At the DFT-PBE level, LiSbCr₄O₈ [Imm2, no. 44] (remark: doubtful) shows a hole effective mass mh* harmonically averaged over directions of 1.537 m_0.
According to r²SCAN+D3(BJ), SnSSe [C2/m, no. 12] has an E_form of -0.5 eV per atom.
At the DFT (LDA) level, Li₂CuO₂ [Immm, no. 71] shows an atomic volume of 9 A^3/atom. Measurements on it find a volume of 9.80 Å³/atom (diffraction).
At the PET-OMat-S (machine-learned potential) level, Y₄Ga₃AlN₈ [P3m1, no. 156] shows a modulus of rigidity (Hill average) of 43.73 GPa, a modulus of elasticity (Hill average) of 117.3 GPa, an elastic stiffness coefficient c11 of 191.5 GPa, an elastic stiffness coefficient c12 of 74.48 GPa, an elastic stiffness coefficient c13 of 91.28 GPa and an elastic stiffness coefficient c33 of 219.5 GPa.